Simulation summary

WC run on CsCl-type CoGa finished: volume = 11.7 Å³/atom; vs experiment: volume 11.98 Å³/atom (diffraction)
MACE-MPA-0 (machine-learned potential) run on Sr₂RhCdN [P4/mmm, tetragonal], on the lattice of Sr2RhZnN finished: shear modulus (Hill average) = 26.88 GPa, Young's modulus (Hill average) = 69.57 GPa, elastic constant C11 = 93.71 GPa, elastic constant C12 = 8.55 GPa, elastic constant C13 = 42.59 GPa, elastic constant C33 = 183.0 GPa
DFT-r2SCAN run on K₂CdTiO₄ [I4̄, tetragonal] finished: energy of formation = -2.26 eV/atom
rVV10 run on β-acetonitrile (C2H3N) [Cmc21], +1.5% uniaxial strain along [010] finished: energy relative to the unstrained cell = 0.120 meV/atom, uniaxial stress, positive in tension = 0.265 GPa